Calculated properties

DFT-PBE gives a zinc substitutional on nickel in C15 Ni2La (Fd-3m) (on 1 of 16 sublattice sites) a DOS within ~0.4 eV of EF of 0.735 states/eV per atom.

MACE-MPA-0 (machine-learned potential) predicts that ferroelectric orthorhombic ZrO2(100) surface (10.6 Å slab) has a surface energy per unit area of 1.03 J/m^2. Experimentally, ZrO2 (monoclinic, P21/c) has a mean surface energy of 1.9 J/m² (surface enthalpy, derived from calorimetric data).

DFT-PBE gives a nitrogen substitutional on oxygen (site 1 of 2) in NbMnLiO4 (P4_322) (on 1 of 16 sublattice sites) an a of 6.057 Å, a cell parameter along the c axis of 8.884 Å, an average nearest-neighbor distance at the doped site of 1.870 Å and a relative change in volume per atom of -1.035 %.

DFT (LDA) predicts that Zn2BeS3 (P3m1) has a computed largest spacing between adjacent energy levels near the Fermi level of 2.724 eV and a computed energy of the lowest unoccupied state relative to the highest occupied state of 2.724 eV.

PET-MAD-S 1.6 (machine-learned potential) gives WV3Ti6Si6 (P312) a ΔHf of -0.77 eV per atom.

DFT-r2SCAN gives BiAu2In(11-20) surface (P-6m2) (8.8 Å slab) (remark: doubtful) a DOS within ~0.2 eV of EF of 0.484 states/eV per atom.

HSE06@PBE predicts that a neutral aluminum antisite on the phosphorus site in AlPS4 (I-4) (30-site supercell) has a computed largest spacing between adjacent energy levels near the Fermi level of 2.564 eV, a computed energy of the lowest unoccupied state relative to the highest occupied state of 0.984 eV, a net μ_spin per cell of 2 Bohr magnetons and a maximum site-projected spin moment of 0.223 Bohr magnetons.

SevenNet-l3i5 (machine-learned potential) predicts that La3Pt2 (R-3) has a cell volume per atom of 28.1 Å³ per atom.

DFT-r2SCAN gives the neutral phosphorus vacancy (next to 1 Al and 3 Ga) in ordered Ga0.5Al0.5P (Pmn2_1) (32-atom simulation cell, +1.5% equibiaxial strain parallel to (001)) a net μ_spin per cell of 0.996 Bohr magnetons and a maximum site-projected spin moment of 0.126 Bohr magnetons.

DFT (LDA) gives V3B4(100) surface (Immm) (7.4 Å slab) (remark: doubtful: it includes the strain energy of another functional's geometry) a surface energy per unit area of 4.42 J/m^2.

DFT-PBEsol gives Ga3PAs2 (Imm2) an a of 3.949 Å, a lattice parameter b of 11.85 Å, a cell parameter along the c axis of 5.582 Å, a D_calc of 4.960 g/cc, an average nearest-neighbor distance of 2.388 Å and a min. internuclear distance of 2.358 Å.

PBE+D2 gives ilmenite-type NbLiO3(0001) surface (4.7 Å slab) (remark: doubtful: it includes the strain energy of another functional's geometry) a surface energy per unit area of 0.57 J/m^2.

r²SCAN+rVV10 predicts that SrBi2O6 (P-31m) has a cell volume per atom of 15.8 Å³ per atom. Experimentally, SrBi2O6 (P-31m) has a volume of 15.77 Å³/atom (diffraction).

DFT (LDA) predicts that Cu2AuAsSe2S2 (Cmm2) (remark: doubtful: it includes the strain energy of another functional's geometry) has an alloy formation enthalpy from the P-42m parent compounds AuCu2AsS4 and AuCu2AsSe4 of 3.210 meV/atom.

DFT-PBE gives the (10-10) surface of SiSn (P63mc) (3.7 Å film, hydrogen-capped) an ionization potential of 4.88 eV.

DFT-PBE gives VSe (P6_3/mmc) (remark: not the ground state) a cell volume per atom of 18.2 Å³ per atom. When it is measured, the volume is 16.59 Å³/atom (diffraction).

DFT-PBE gives the (100) surface of HfO2 (Pca21) (5.3 Å film) a conduction band minimum below the vacuum level of 3.12 eV. Experimentally, HfO2 (phase not stated) has an electron affinity of 2.7 eV.

DFT-PBE gives CuPt-ordered Ga0.5Al0.5As(11-20) surface (6.0 Å slab) a computed band gap of 0.24 eV.

DFT-PBE gives the (11-20) surface of w-BN (P63mc) (7.7 Å film) an average nearest-neighbor distance of 1.500 Å, a slab thickness d between the centres of the outermost atoms of 6.302 Å and a min. internuclear distance of 1.418 Å.

DFT-PBE gives Pb6S5Se(10-10) surface (P-3m1) (7.4 Å slab) an average nearest-neighbor distance of 2.748 Å, a slab thickness d between the centres of the outermost atoms of 6.297 Å and a min. internuclear distance of 2.715 Å.

DFT-r2SCAN predicts that Au6AsPS6 (R3) has a reciprocal of the direction-averaged inverse hole effective mass of 0.960 m0.

DFT-PBEsol gives SnRu2SeS2 (Pc) a G_Hill of 80.02 GPa, a Hill Young's modulus EH of 201.2 GPa, an isotropic Poisson ratio (VRH) of 0.257, a polycrystalline longitudinal sound velocity of 5.760 km s⁻¹, a polycrystalline shear wave velocity of 3.294 km s⁻¹ and a Debye temperature from elastic constants of 420.4 K.

PBEsol+D3 gives a sheet of Sb2SSeTe (R3m) (3 layers) a computed Eg (direct) of 0.203 eV.

DFT-PBE predicts that Li4ZnCd3As4 (P-43m) has a cell volume per atom of 20.2 Å³ per atom.